Relaxed structures from a DFT study of Mn on Ce's site in CeO2 (Fm-3m)

They can include metastable forms and reference structures, such as a clean host or a free molecule. Learned potentials proposed many of the starting structures, and made any amorphous part.

A periodic cell (Ce19MnO40, charge +3), relaxed in r2SCAN with forces of up to 0.36 eV/Å left:
60
Lattice="-2.7188 5.4377 8.1565 8.1565 5.4377 2.7188 -8.1565 5.4377 -2.7188" pbc="T T T"
O -4.284 4.104 -1.368
O -6.561 7.056 -1.196
Ce -2.823 2.818 -0.115
Ce -5.41 5.545 0.041
Ce -2.71 8.109 0.096
O 0.946 9.945 0.921
O -1.331 3.827 1.279
O -4.076 6.816 1.35
O 1.293 7.05 1.317
O -4.14 9.547 1.343
O -4.105 4.113 1.413
O 1.441 4.277 1.355
O -1.368 6.6 1.427
O -6.801 6.766 1.408
O -1.537 9.259 1.581
Ce 0.11 2.764 2.701
Ce 2.769 5.507 2.713
Ce -5.439 8.155 2.71
Ce -2.77 10.768 2.739
Ce -2.726 5.372 2.754
Ce -0.103 8.057 2.807
O 7.223 6.364 3.647
O -9.342 9.259 3.831
O 1.338 9.483 3.896
O -1.361 12.21 3.857
O -1.325 4.069 3.962
O -4.073 6.764 4.004
O 4.249 6.827 4.045
O -4.143 12.201 4.038
O 1.363 4.061 4.062
O 1.424 6.762 4.091
O -6.735 9.548 4.07
O -4.081 9.497 4.067
O -1.392 9.505 4.17
O -1.353 6.771 4.272
Ce -2.614 13.493 5.321
Ce 0.052 5.329 5.4
Ce -2.827 8.202 5.428
Ce 2.719 8.156 5.425
Ce 0.009 10.809 5.375
Ce -5.485 10.942 5.413
O -4.31 7.052 6.61
O 1.386 9.55 6.718
O -1.351 12.036 6.702
O 1.191 6.83 6.805
O -4.16 9.711 6.775
O -6.693 12.244 6.817
O 1.357 12.252 6.782
O -4.011 12.483 6.811
O -1.389 9.265 6.851
O 4.101 9.483 6.952
O -1.781 6.365 7.196
Ce -0.004 13.549 8.032
Mn -2.718 5.434 8.143
Ce -2.719 10.876 8.144
Ce 2.689 10.982 8.091
Ce 0.102 8.257 8.245
O 1.566 9.54 9.501
O 1.256 12.246 9.468
O 4.494 9.943 9.922

A periodic cell (Ce19MnO40, charge +1, atomic moments summing to 1.9 μB), relaxed in r2SCAN with forces of up to 0.23 eV/Å left:
60
Lattice="-2.7188 5.4377 8.1565 8.1565 5.4377 2.7188 -8.1565 5.4377 -2.7188" pbc="T T T"
O -7.145 6.422 -1.719
O -4.212 6.802 -1.343
Ce -2.767 8.121 -0.071
Ce -5.44 5.364 0.009
Ce 0.001 5.438 0
Ce -2.7 2.724 0.067
O -1.004 9.889 1.016
O -6.797 6.835 1.235
O -4.081 4.053 1.331
O -1.348 6.99 1.313
O 1.313 3.883 1.35
O 3.982 4.093 1.354
O -1.363 4.247 1.406
O 1.405 6.63 1.364
O -4.095 6.765 1.406
O -3.953 9.478 1.359
O 1.614 9.24 1.581
Ce 2.74 5.389 2.73
Mn 8.155 5.436 2.719
Ce -2.73 5.489 2.739
Ce -5.436 8.155 2.721
Ce 0.066 8.155 2.7
Ce -2.727 10.952 2.717
Ce -0.071 2.756 2.771
O -1.376 9.512 3.947
O -1.353 6.785 3.981
O 1.407 4.112 4.098
O 1.331 6.825 4.083
O 4.002 6.757 4.067
O -6.92 9.48 4.08
O -4.122 9.549 4.061
O -4.048 12.262 4.075
O -1.341 4.074 4.211
O -4.076 6.835 4.206
O 1.349 9.559 4.156
O -1.363 12.221 4.178
O 6.572 7.077 4.334
O -9.873 9.889 4.422
Ce 0.009 5.513 5.441
Ce -2.648 8.194 5.39
Ce 2.721 8.159 5.438
Ce -5.454 10.826 5.426
Ce 0.013 10.926 5.42
Ce -2.783 13.593 5.458
O -1.134 7.076 6.542
O 4.09 9.558 6.721
O 1.438 6.757 6.809
O -4.03 9.323 6.809
O -6.698 9.531 6.803
O 1.364 9.489 6.827
O -1.354 9.685 6.753
O -4.122 12.068 6.793
O 1.38 12.202 6.753
O -1.369 12.429 6.846
O -3.734 6.426 7.157
Ce -0.018 8.161 8.092
Ce 2.725 10.799 8.15
Ce 0.051 13.558 8.226
O 3.828 9.242 9.296
O 1.495 12.242 9.498

A periodic cell (Ce19MnO40, charge -1, atomic moments summing to 3.8 μB), relaxed in r2SCAN with forces of up to 0.17 eV/Å left:
60
Lattice="-2.7188 5.4377 8.1565 8.1565 5.4377 2.7188 -8.1565 5.4377 -2.7188" pbc="T T T"
O -6.861 6.766 -1.42
O -4.097 6.817 -1.356
Mn 0 0.875 0.001
Ce -2.753 2.73 -0.017
Ce -5.462 5.399 -0.025
Ce 0.001 5.412 0.001
Ce -2.685 8.177 0.011
O -1.382 4.04 1.347
O -4.098 4.069 1.324
O 1.36 6.742 1.341
O -6.794 6.801 1.329
O 1.346 4.041 1.385
O 4.04 4.107 1.376
O -1.342 6.741 1.36
O -4.074 6.793 1.38
O -4.131 9.529 1.353
O -1.468 9.4 1.467
O 1.467 9.401 1.47
Ce -2.72 5.443 2.709
Ce 2.707 5.446 2.723
Ce -5.438 8.149 2.721
Ce 0.011 8.175 2.684
Ce -2.692 10.833 2.694
Ce -0.015 2.728 2.756
O -1.371 4.105 4.04
O 6.859 6.764 4.014
O -9.404 9.401 3.972
O 1.325 4.07 4.1
O -4.08 6.803 4.11
O -1.355 6.816 4.102
O 1.378 6.793 4.075
O 4.113 6.801 4.082
O -6.744 9.527 4.086
O -4.042 9.508 4.057
O -1.343 9.541 4.117
O 1.352 9.529 4.131
O -4.096 12.231 4.083
O -1.363 12.253 4.058
Ce 2.718 8.148 5.437
Ce -2.704 8.168 5.403
Ce -5.427 10.878 5.435
Ce 0.003 10.882 5.45
Ce -0.023 5.399 5.466
Ce -2.725 13.615 5.471
O 4.087 9.527 6.743
O 1.329 6.802 6.796
O -6.758 9.543 6.784
O -4.063 9.478 6.774
O -1.334 9.478 6.813
O 1.382 9.508 6.833
O -4.078 12.179 6.814
O -1.377 12.18 6.797
O 1.357 12.229 6.78
O -4.012 6.762 6.859
O -1.42 6.764 6.864
Ce -0.033 13.614 8.149
Ce 0.038 8.168 8.173
Ce 2.749 10.835 8.181
O 3.972 9.397 9.406
O 1.383 12.253 9.512

A periodic cell (Ce19MnO40, charge -3), relaxed in r2SCAN with forces of up to 0.14 eV/Å left:
60
Lattice="-2.7188 5.4377 8.1565 8.1565 5.4377 2.7188 -8.1565 5.4377 -2.7188" pbc="T T T"
O -6.681 6.898 -1.226
Ce -2.691 2.693 0.029
Ce -5.453 5.438 -0.024
Ce 0.004 5.437 0.002
Ce -2.69 8.182 0.029
O -1.349 4.107 1.334
O 1.353 4.104 1.349
O -1.348 6.767 1.334
O 1.355 6.772 1.349
O -4.122 9.526 1.346
O -4.069 4.07 1.357
O 4.089 4.073 1.366
O -6.8 6.784 1.415
O -4.068 6.805 1.357
O 4.09 6.802 1.366
O -1.473 9.409 1.482
O 1.477 9.414 1.491
Ce 0.001 2.676 2.689
Ce -2.717 5.439 2.723
Ce 2.712 5.436 2.712
Ce -5.444 8.152 2.713
Ce -0.001 8.2 2.688
Ce -2.686 10.874 2.681
O -1.362 4.063 4.046
O -1.361 6.812 4.047
O 1.355 4.07 4.067
O -4.097 6.805 4.06
O 1.356 6.806 4.065
O 4.034 6.787 4.064
O -6.819 9.52 4.061
O -4.085 9.517 4.062
O -1.344 9.537 4.122
O 1.357 9.528 4.133
O -9.574 9.577 4.078
O -4.084 12.232 4.06
O -1.345 12.214 4.122
O 6.682 6.905 4.201
Ce 0.014 5.439 5.399
Ce -2.713 8.18 5.41
Ce 2.712 8.161 5.431
Ce -5.438 10.874 5.436
Ce -2.716 13.57 5.411
Ce 0.006 10.876 5.463
O -4.016 6.738 6.801
O -1.415 6.737 6.8
O 1.339 6.792 6.779
O -6.747 9.529 6.779
O -4.06 9.502 6.777
O -1.359 9.498 6.809
O 1.351 9.507 6.816
O 4.06 9.508 6.778
O -6.746 12.22 6.778
O -4.061 12.245 6.777
O 1.351 12.243 6.818
O -1.359 12.254 6.809
Mn -2.719 5.437 7.022
Ce 2.685 10.874 8.141
Ce -0.025 8.116 8.198
Ce -0.023 13.632 8.198
O 4.138 9.57 9.523

A periodic cell (Ce19MnO40, charge -3, atomic moments summing to 1.9 μB), relaxed in r2SCAN with forces of up to 0.20 eV/Å left:
60
Lattice="-2.7188 5.4377 8.1565 8.1565 5.4377 2.7188 -8.1565 5.4377 -2.7188" pbc="T T T"
O -6.856 6.752 -1.413
O -4.095 6.812 -1.351
Mn 0.003 0.846 0.003
Ce -2.747 2.731 -0.013
Ce -5.46 5.397 -0.018
Ce -0.001 5.413 -0.001
Ce -2.686 8.174 0.011
O -4.094 4.075 1.332
O -6.787 6.803 1.328
O 1.36 6.751 1.344
O -4.119 9.521 1.35
O -1.383 4.052 1.356
O 1.354 4.051 1.386
O 4.052 4.102 1.378
O -1.341 6.749 1.362
O -4.072 6.794 1.374
O -1.45 9.407 1.449
O 1.455 9.407 1.454
Ce -2.72 5.446 2.719
Ce 2.718 5.446 2.719
Ce -5.435 8.146 2.722
Ce 0.007 8.176 2.692
Ce -2.694 10.834 2.698
Ce -0.013 2.73 2.752
O 6.859 6.748 4.018
O -9.42 9.405 3.99
O -1.368 4.102 4.054
O 1.339 4.078 4.101
O -4.086 6.802 4.108
O -1.349 6.814 4.104
O 1.377 6.789 4.065
O 4.116 6.796 4.082
O -6.754 9.524 4.087
O -4.056 9.515 4.06
O -1.347 9.536 4.107
O 1.351 9.526 4.118
O -4.088 12.227 4.088
O -1.368 12.255 4.059
Ce 2.718 8.147 5.438
Ce -2.706 8.166 5.407
Ce -5.434 10.882 5.431
Ce 0 10.88 5.442
Ce -0.021 5.403 5.464
Ce -2.729 13.615 5.468
O 1.328 6.799 6.794
O -6.768 9.543 6.782
O -4.075 9.486 6.769
O -1.342 9.49 6.803
O 1.379 9.515 6.821
O 4.091 9.523 6.755
O -4.082 12.184 6.812
O -1.379 12.19 6.797
O 1.353 12.236 6.781
O -4.016 6.749 6.859
O -1.421 6.749 6.862
Ce -0.031 13.611 8.147
Ce 0.034 8.17 8.167
Ce 2.745 10.836 8.176
O 3.989 9.402 9.42
O 1.38 12.256 9.508

A periodic cell (Ce19MnO40, charge -2, atomic moments summing to 0.9 μB), relaxed in r2SCAN with forces of up to 0.13 eV/Å left:
60
Lattice="-2.7188 5.4377 8.1565 8.1565 5.4377 2.7188 -8.1565 5.4377 -2.7188" pbc="T T T"
O -6.837 6.769 -1.402
O -4.09 6.821 -1.361
Mn 0.006 1.044 0.007
Ce -2.742 2.736 -0.014
Ce -5.462 5.407 -0.029
Ce -2.686 8.178 0.005
O -4.102 4.075 1.328
O -1.393 4.064 1.346
O 1.357 6.745 1.341
O -6.791 6.806 1.334
O 1.355 4.066 1.389
O 4.041 4.114 1.382
O -1.339 6.746 1.355
O -4.069 6.806 1.379
O -4.131 9.535 1.351
O -1.477 9.389 1.473
O 1.474 9.386 1.478
Ce -0.011 2.732 2.73
Ce -2.722 5.448 2.704
Ce 2.706 5.449 2.724
Ce -5.436 8.156 2.719
Ce 0.007 8.178 2.689
Ce -2.688 10.843 2.693
O -1.38 4.113 4.037
O 6.843 6.774 4.025
O -9.393 9.385 3.962
O 1.331 4.078 4.103
O -4.082 6.804 4.109
O -1.359 6.818 4.095
O 1.379 6.805 4.073
O 4.107 6.807 4.083
O -6.74 9.535 4.087
O -4.043 9.514 4.054
O -1.338 9.547 4.119
O 1.351 9.534 4.135
O -4.096 12.242 4.081
O -1.357 12.254 4.061
Ce -2.704 8.166 5.422
Ce 2.718 8.156 5.439
Ce -5.422 10.886 5.432
Ce -0.028 5.403 5.461
Ce 0.006 10.886 5.451
Ce -2.721 13.614 5.464
O 4.087 9.536 6.742
O -4.03 6.768 6.849
O -1.406 6.767 6.848
O 1.33 6.806 6.793
O -6.755 9.55 6.776
O -4.07 9.496 6.767
O -1.328 9.498 6.805
O 1.386 9.515 6.832
O -4.071 12.181 6.814
O -1.376 12.183 6.801
O 1.357 12.241 6.781
Ce 0.019 8.171 8.173
Ce -2.717 10.846 8.156
Ce 2.746 10.842 8.187
Ce -0.029 13.615 8.151
O 3.965 9.384 9.391
O 1.379 12.259 9.517

A periodic cell (Ce19MnO40, charge -2, atomic moments summing to 2.9 μB), relaxed in r2SCAN with forces of up to 0.14 eV/Å left:
60
Lattice="-2.7188 5.4377 8.1565 8.1565 5.4377 2.7188 -8.1565 5.4377 -2.7188" pbc="T T T"
O -6.861 6.756 -1.418
O -4.097 6.813 -1.352
Mn 0.001 0.879 0.001
Ce -2.756 2.733 -0.015
Ce -5.463 5.398 -0.023
Ce 0.001 5.409 0.001
Ce -2.684 8.172 0.007
O -4.104 4.075 1.331
O 1.359 6.744 1.344
O -6.789 6.8 1.33
O -4.125 9.525 1.349
O -1.388 4.045 1.351
O 1.351 4.045 1.389
O 4.048 4.107 1.377
O -1.342 6.744 1.358
O -4.073 6.797 1.375
O -1.469 9.394 1.464
O 1.465 9.394 1.472
Ce -2.719 5.447 2.708
Ce 2.709 5.444 2.721
Ce -5.437 8.149 2.719
Ce 0.007 8.172 2.685
Ce -2.694 10.835 2.693
Ce -0.015 2.733 2.757
O -1.376 4.107 4.047
O 6.858 6.756 4.014
O -9.403 9.394 3.974
O 1.332 4.074 4.106
O -4.085 6.801 4.108
O -1.351 6.814 4.099
O 1.374 6.798 4.074
O 4.109 6.8 4.086
O -6.747 9.526 4.09
O -4.048 9.512 4.053
O -1.341 9.545 4.11
O 1.349 9.526 4.128
O -4.091 12.235 4.084
O -1.365 12.252 4.059
Ce 2.72 8.148 5.439
Ce -2.702 8.171 5.401
Ce -5.426 10.883 5.437
Ce 0.002 10.884 5.449
Ce -0.023 5.397 5.465
Ce -2.724 13.609 5.473
O 4.091 9.527 6.749
O 1.331 6.8 6.791
O -6.765 9.546 6.78
O -4.069 9.482 6.768
O -1.329 9.483 6.807
O 1.387 9.512 6.826
O -4.077 12.181 6.814
O -1.375 12.182 6.8
O 1.355 12.236 6.783
O -4.012 6.755 6.858
O -1.418 6.756 6.863
Ce 0.039 8.171 8.173
Ce 2.746 10.836 8.181
Ce -0.033 13.61 8.151
O 3.974 9.393 9.405
O 1.38 12.253 9.51

A periodic cell (Ce19MnO40, atomic moments summing to 2.9 μB), relaxed in r2SCAN with forces of up to 0.24 eV/Å left:
60
Lattice="-2.7188 5.4377 8.1565 8.1565 5.4377 2.7188 -8.1565 5.4377 -2.7188" pbc="T T T"
O -7.095 6.469 -1.661
O -4.158 4.088 -1.347
O -4.195 6.816 -1.333
Ce -5.525 5.434 -0.088
Ce -2.735 8.163 0.016
Mn 0.007 10.519 0.003
Ce -2.703 2.696 0.063
O -6.777 6.816 1.248
O 1.189 9.4 1.17
O -1.351 6.933 1.322
O -1.289 9.839 1.305
O 1.393 3.951 1.355
O -4.073 4.052 1.384
O -1.328 4.228 1.351
O 1.412 6.72 1.377
O -4.084 6.769 1.393
O -4.05 9.478 1.369
Ce -0.035 2.702 2.694
Ce -2.74 5.441 2.722
Ce 2.722 5.406 2.724
Ce -5.439 8.155 2.718
Ce -0.019 8.181 2.703
Ce -2.714 10.92 2.741
O -1.403 6.758 3.973
O 1.364 9.538 3.997
O -1.352 4.036 4.082
O 1.382 4.101 4.073
O 1.313 6.833 4.08
O 3.977 6.753 4.058
O -6.825 9.477 4.071
O -4.101 9.536 4.085
O -1.366 9.473 4.075
O -9.588 9.852 4.14
O -4.031 12.272 4.079
O -4.096 6.816 4.189
O -1.317 12.197 4.183
O 6.539 7.089 4.343
Ce -0.002 5.483 5.417
Ce 2.72 8.155 5.438
Ce -5.439 10.844 5.436
Ce 0.021 10.88 5.431
Ce -2.681 8.141 5.468
Ce -2.697 13.619 5.454
O -1.095 7.093 6.532
O 1.464 6.753 6.82
O -4.11 9.391 6.805
O 1.355 9.491 6.772
O -1.385 9.669 6.809
O -4.127 12.162 6.78
O 1.366 12.207 6.766
O -1.365 12.376 6.834
O 4.076 9.539 6.88
O -3.907 14.841 6.985
O -3.779 6.475 7.093
Ce -0.012 8.137 8.096
Ce 0.019 13.598 8.142
Ce -2.717 10.9 8.155
Ce 2.808 10.873 8.249
O 1.441 9.528 9.507
O 1.476 12.256 9.491

A periodic cell (Ce19MnO40, atomic moments summing to 4.7 μB), relaxed in r2SCAN with forces of up to 0.24 eV/Å left:
60
Lattice="-2.7188 5.4377 8.1565 8.1565 5.4377 2.7188 -8.1565 5.4377 -2.7188" pbc="T T T"
O -4.095 4.06 -1.353
O -4.093 6.783 -1.357
O -6.766 6.864 -1.344
Ce -2.677 2.698 0.005
Ce -5.429 5.423 -0.001
Ce 0.004 5.465 0.007
Ce -2.754 8.146 -0.006
Mn -0.008 10.047 -0.003
O -6.789 6.798 1.339
O -4.092 6.792 1.342
O -1.302 9.549 1.298
O 1.299 9.575 1.302
O -4.07 4.081 1.377
O -1.344 4.132 1.372
O 1.372 4.104 1.353
O -1.378 6.832 1.366
O 1.353 6.833 1.38
O 4.051 6.777 1.361
O -4.05 9.508 1.362
Ce -0.027 2.733 2.706
Ce -2.722 5.443 2.725
Ce 2.718 5.436 2.723
Ce -5.437 8.168 2.712
Ce -2.694 10.896 2.702
Ce -0.009 8.144 2.755
O -4.072 6.797 4.041
O 1.373 9.51 4.047
O -1.359 4.069 4.109
O 1.365 4.091 4.083
O -1.356 6.783 4.086
O 1.349 6.803 4.097
O 4.067 6.785 4.076
O -6.828 9.517 4.079
O -4.094 9.524 4.086
O -1.355 9.508 4.052
O -9.578 9.554 4.143
O -4.056 12.239 4.068
O -1.354 12.224 4.105
O 6.758 6.891 4.152
Ce 2.733 8.159 5.439
Ce -5.435 10.877 5.436
Ce 0.006 10.884 5.431
Ce -2.717 13.586 5.416
Ce -0.016 5.463 5.469
Ce -2.732 8.15 5.475
O -4.165 6.909 6.704
O 1.395 6.8 6.801
O -1.297 6.888 6.779
O 1.361 9.529 6.768
O 4.079 9.513 6.83
O -4.076 9.572 6.816
O -1.36 9.576 6.79
O 1.373 12.248 6.8
O -4.085 12.268 6.787
O -1.345 12.271 6.804
Ce -0.004 8.177 8.117
Ce 2.742 10.907 8.172
Ce 0.029 13.584 8.162
O 1.388 9.505 9.507
O 4.135 9.554 9.577

A periodic cell (Ce19MnO40, charge +2, atomic moments summing to 1 μB), relaxed in r2SCAN with forces of up to 0.19 eV/Å left:
60
Lattice="-2.7188 5.4377 8.1565 8.1565 5.4377 2.7188 -8.1565 5.4377 -2.7188" pbc="T T T"
O -4.248 4.087 -1.357
O -6.54 7.064 -1.162
Ce -2.79 2.788 -0.1
Ce -5.41 5.529 0.03
Ce -2.705 8.129 0.081
O 0.965 9.894 0.942
O -1.332 3.844 1.289
O -4.077 6.82 1.339
O 3.978 6.793 1.331
O 1.303 7.027 1.327
O -4.146 9.554 1.341
O -4.095 4.108 1.406
O 1.427 4.263 1.356
O -1.362 6.609 1.413
O -6.803 6.755 1.421
O -1.564 9.247 1.601
Ce 0.096 2.741 2.698
Ce -2.722 5.377 2.737
Ce 2.751 5.494 2.716
Ce -5.435 8.153 2.71
Ce -2.755 10.782 2.733
Ce -0.087 8.086 2.785
O 7.214 6.414 3.671
O -9.302 9.246 3.815
O 1.354 9.481 3.921
O -1.367 12.222 3.892
O -1.336 4.079 3.963
O -4.064 6.756 3.996
O -4.131 12.201 4.047
O 1.352 4.053 4.071
O 1.421 6.764 4.089
O 4.232 6.829 4.059
O -4.063 9.49 4.066
O -6.72 9.555 4.078
O -1.343 6.783 4.243
O -1.375 9.516 4.173
Ce 0.045 5.343 5.405
Ce -2.806 8.18 5.44
Ce 2.724 8.155 5.428
Ce 0.01 10.817 5.399
Ce -5.461 10.932 5.422
Ce -2.623 13.522 5.351
O -4.327 7.064 6.579
O 1.385 9.546 6.73
O -1.349 12.046 6.724
O 1.216 6.83 6.796
O -1.376 9.281 6.848
O -4.138 9.701 6.78
O -6.688 12.23 6.805
O 1.366 12.256 6.799
O -4.014 12.466 6.809
O 4.092 9.48 6.936
O -1.765 6.414 7.183
Mn -2.714 5.435 8.145
Ce -2.716 10.873 8.145
Ce 2.7 10.968 8.106
Ce -0.006 13.568 8.053
Ce 0.081 8.224 8.237
O 1.538 9.526 9.495
O 4.483 9.894 9.912

A periodic cell (Ce19MnO40, charge +2, atomic moments summing to 1 μB), relaxed in r2SCAN with forces of up to 0.28 eV/Å left:
60
Lattice="-2.7188 5.4377 8.1565 8.1565 5.4377 2.7188 -8.1565 5.4377 -2.7188" pbc="T T T"
O -4.226 4.072 -1.349
O -6.689 6.966 -1.237
Ce -5.503 5.528 -0.022
Ce -2.801 8.101 -0.03
Ce -2.828 2.829 0.094
O 1.131 9.603 1.105
O -1.308 9.61 1.15
O -1.397 4.211 1.341
O 1.318 4.158 1.287
O -1.372 6.884 1.286
O 1.435 6.865 1.338
O -4.063 9.518 1.304
O -4.123 4.122 1.384
O -6.835 6.828 1.388
O -4.118 6.821 1.403
Ce -2.769 10.95 2.649
Ce -0.022 2.752 2.666
Ce 2.703 5.43 2.678
Ce -2.745 5.455 2.728
Ce -5.473 8.185 2.703
Ce -0.021 8.15 2.674
O -1.399 6.81 3.946
O -1.393 9.521 3.949
O 1.325 9.53 3.938
O 1.369 4.109 4.04
O 1.277 6.815 4.049
O 3.936 6.817 4.025
O -4.115 9.547 4.021
O -4.093 12.241 4.013
O -1.389 4.078 4.082
O -6.876 9.481 4.052
O -9.699 9.603 4.118
O -1.382 12.221 4.068
O 6.549 7.012 4.191
O -4.106 6.794 4.284
Ce -2.646 8.254 5.327
Ce -2.737 13.536 5.341
Ce -0.026 5.492 5.384
Ce 2.65 8.147 5.401
Ce -5.476 10.849 5.407
Ce -0.036 10.906 5.372
O -1.226 6.993 6.537
O 1.299 9.504 6.716
O -1.422 9.627 6.717
O -4.102 12.161 6.726
O 1.378 6.757 6.788
O -4.143 9.302 6.762
O 4.015 9.502 6.805
O -6.784 12.203 6.788
O 1.335 12.202 6.774
O -1.366 12.319 6.764
O -2.939 6.211 7.916
Ce 2.602 10.795 8.037
Mn -2.812 15.536 8.041
Ce -0.069 8.133 8.115
Ce -2.739 10.897 8.114
Ce 0.027 13.569 8.118
O 1.346 9.48 9.444
O 1.584 12.217 9.476
O 4.14 9.483 9.565

A periodic cell (Ce19MnO40, charge +1, atomic moments summing to 1.9 μB), relaxed in r2SCAN with forces of up to 0.16 eV/Å left:
60
Lattice="-2.7188 5.4377 8.1565 8.1565 5.4377 2.7188 -8.1565 5.4377 -2.7188" pbc="T T T"
O -4.06 4.08 -1.348
O -6.609 6.945 -1.188
Ce -2.797 2.795 -0.004
Ce -5.478 5.412 -0.013
Ce -2.708 8.089 0.099
O -1.355 3.895 1.328
O 1.347 6.774 1.326
O -4.089 4.065 1.405
O 1.407 4.123 1.365
O -1.349 6.621 1.388
O -6.811 6.744 1.424
O -4.068 6.785 1.387
O 4.063 6.798 1.368
O 1.41 9.441 1.43
O -4.138 9.518 1.351
O -1.525 9.261 1.55
Ce 0.095 2.693 2.711
Ce -2.708 5.398 2.748
Ce 2.751 5.443 2.716
Ce -5.44 8.121 2.727
Ce 0.039 8.137 2.699
Ce -2.72 10.774 2.701
O 7.063 6.485 3.716
O -9.324 9.264 3.873
O -1.369 12.229 3.918
O -1.343 4.075 4
O 1.35 4.026 4.081
O 1.442 6.739 4.08
O -4.076 6.757 4.078
O 4.205 6.807 4.085
O -6.711 9.527 4.09
O -4.027 9.472 4.055
O -1.347 9.532 4.133
O 1.359 9.46 4.124
O -4.113 12.176 4.07
O -1.327 6.793 4.194
Ce 0.032 5.325 5.426
Ce -2.696 8.204 5.369
Ce 0.015 10.82 5.436
Ce -5.435 10.892 5.442
Ce -2.624 13.522 5.388
Ce 2.715 8.117 5.461
O -4.152 6.89 6.728
O -1.372 12.065 6.736
O 1.222 6.793 6.805
O -1.339 9.314 6.814
O 1.375 9.508 6.818
O -4.072 9.582 6.767
O -6.715 12.205 6.812
O 1.355 12.214 6.817
O -4.035 12.393 6.81
O 4.078 9.465 6.907
O -1.715 6.476 7.059
Mn -3.152 5.848 7.716
Ce -2.704 10.831 8.15
Ce 2.65 10.873 8.09
Ce -0.042 13.608 8.166
Ce 0.048 8.14 8.262
O 1.478 9.493 9.517
O 4.343 9.876 9.769

A periodic cell (Ce19MnO40, atomic moments summing to 2.9 μB), relaxed in r2SCAN:
60
Lattice="-2.7188 5.4377 8.1565 8.1565 5.4377 2.7188 -8.1565 5.4377 -2.7188" pbc="T T T"
O -6.98 6.608 -1.332
Ce -2.696 8.2 -0.093
Ce -2.712 2.71 -0.029
Ce -5.381 5.463 0.041
O -0.865 9.855 1.04
O 1.321 3.998 1.328
O -4.083 4.088 1.331
O -4.067 6.814 1.319
O 1.336 6.79 1.349
O 4.019 6.762 1.345
O 1.537 9.549 1.302
O 3.982 4.064 1.357
O -1.349 4.225 1.372
O -6.776 6.812 1.357
O -1.373 6.971 1.387
O -3.906 9.524 1.351
Ce -0.046 2.713 2.725
Ce 2.702 5.431 2.709
Ce -2.719 5.461 2.713
Ce -5.418 8.162 2.691
Ce 0.01 8.185 2.689
Ce -2.692 10.958 2.681
O -1.387 9.505 3.931
O -4.074 6.796 4.007
O -6.874 9.49 4.049
O 1.354 9.523 4.038
O -1.345 4.062 4.145
O 1.408 4.091 4.071
O 1.302 6.807 4.058
O 3.99 6.781 4.058
O -4.129 9.509 4.087
O -4.09 12.232 4.061
O -1.347 12.208 4.12
O -1.371 6.792 4.163
O 6.6 7.043 4.235
Ce -2.798 8.106 5.449
Ce 2.702 8.149 5.414
Ce -5.449 10.846 5.421
Ce -0.007 10.841 5.412
Ce -2.778 13.588 5.44
Ce -0.032 5.43 5.454
Mn -10.271 10.663 5.634
O -4.206 6.882 6.674
O -1.356 9.399 6.734
O 4.096 9.522 6.704
O 1.316 6.779 6.772
O -6.736 9.496 6.766
O -4.046 9.533 6.801
O 1.341 9.482 6.776
O -6.84 12.239 6.77
O -4.088 12.184 6.805
O -1.344 12.162 6.79
O 1.37 12.213 6.762
O -1.434 6.536 7.028
O -1.557 14.888 6.977
Ce -0.045 8.116 8.144
Ce -2.726 10.868 8.148
Ce 2.717 10.858 8.142
Ce 0.04 13.507 8.116
O 3.883 9.362 9.296

A periodic cell (Ce19MnO40, charge +2, atomic moments summing to 1 μB), relaxed in r2SCAN with forces of up to 0.25 eV/Å left:
60
Lattice="-2.7188 5.4377 8.1565 8.1565 5.4377 2.7188 -8.1565 5.4377 -2.7188" pbc="T T T"
O -4.103 4.018 -1.351
O -6.876 6.593 -1.431
O -4.14 6.753 -1.375
Ce -2.798 8.073 -0.115
Ce -2.714 2.689 0.002
Ce -0.011 5.423 0.001
Ce -5.407 5.388 0.065
O -0.783 10.689 0.197
O 1.322 3.977 1.327
O 3.987 4.029 1.349
O -6.813 6.765 1.322
O -4.098 6.759 1.321
O 1.332 9.553 1.291
O -4.074 4.06 1.367
O -1.353 4.22 1.399
O 4.038 6.726 1.373
O 1.357 6.753 1.405
O -1.363 7.045 1.396
O -3.865 9.497 1.354
Ce -2.726 5.44 2.736
Ce 2.737 5.392 2.72
Ce -5.426 8.126 2.703
Ce -0.062 2.717 2.752
Ce 0.046 8.038 2.828
Ce -2.802 10.985 2.784
O -1.37 9.511 3.809
O -4.065 6.797 3.996
O 1.42 4.042 4.076
O 1.333 6.741 4.1
O 3.997 6.772 4.094
O -6.845 9.458 4.072
O -4.129 9.522 4.101
O 1.365 9.462 4.071
O -4.13 12.24 4.108
O -1.334 4.046 4.161
O -1.342 6.777 4.191
O -1.397 12.211 4.189
O 6.623 7 4.302
O -9.595 9.56 4.264
Ce 0.024 5.383 5.445
Ce -2.824 8.137 5.428
Ce -0.013 10.85 5.413
Ce 2.707 8.15 5.456
Mn -10.105 10.78 5.522
Ce -5.481 10.819 5.453
Ce -2.785 13.571 5.473
O -4.226 6.928 6.619
O -1.363 9.424 6.694
O 1.291 6.768 6.795
O -4.08 9.517 6.829
O 1.346 9.491 6.793
O 4.103 9.523 6.76
O -4.109 12.132 6.817
O -1.354 12.21 6.843
O 1.367 12.198 6.771
O -1.462 6.561 7.008
Ce -0.016 8.164 8.135
Ce 2.729 10.848 8.158
Ce 0.045 13.476 8.166
O 3.897 9.295 9.365
